MoWS2Se2 in Pm, monoclinic | vdW-DF-cx | theoretical smallest direct gap 1.401 eV; vs experiment: MoWS2Se2 (alloy, P63/mmc): optical gap 1.74 eV (nanostructure, UV-Vis absorbance)